DFT results

1. Ta₂MoWN₄ (Amm2): HSE06 V/N 10.3 Å³/atom
2. Mn₂AsPSe₈ (P1̄): LDA V/N 20.3 Å³/atom
3. K2AcLuSe4 (P2/m): r2SCAN harmonic mean of the directional hole effective masses 0.555 m_0
4. LiCuSe (F-43m): SG4 heat of formation -0.61 eV per atom
5. Ga₃NAs₂ (P3m1), -1.2% biaxial strain parallel to (101̄0): rev-vdW-DF2 calculated Eg 0.00 eV
6. CuAlGe (F4̄3m): LDA heat of formation 0.07 eV per atom
7. dialuminum triselenide (Cc): r2SCAN V/N 25.3 Å³/atom [experiment: volume = 24.63 Å³/atom (diffraction)]
8. InAlBP₃ (P3m1): r2SCAN harmonic mean of the directional hole effective masses 0.274 m_0
9. Lu₂Cu₂S₂TeSe (Cm): MACE-MPA-0 (machine-learned potential) heat of formation -1.20 eV per atom
10. WRuAl2 (Amm2): PET-OMat-S (machine-learned potential) compression modulus 179 GPa
11. Nb₄CuGaC₂ (P6̄m2): HSE06 calculated Eg 0.00 eV
12. RuZr (R3̄m): PBEsol V/N 16.9 Å³/atom [experiment: RuZr (Pm-3m): volume = 17.21 Å³/atom (diffraction)]